Simulation summary

* L21 Cu2TiAl: r2SCAN meta-GGA lattice parameter a 5.981 Å; vs lab value: a = 6.024 Å
* bare Cu2O(111), ordered monolayer of the phosphonic acid C11H25O3P (R-PO(OH)2 → RPO3H* + H*, R = undecyl, H* on a surface anion), 3.23 molecules per nm², 1 per cell: rev-vdW-DF2 (remark: not checked against measurements; a non-stoichiometric surface may be more stable; includes a rearrangement of the surface) average reaction energy per adsorbate (uncoated surface and gas as reference, negative = favourable) -2.98 eV, area-normalised energy of reaction between the uncoated substrate and the vapour (negative when exothermic) -9.6 eV/nm²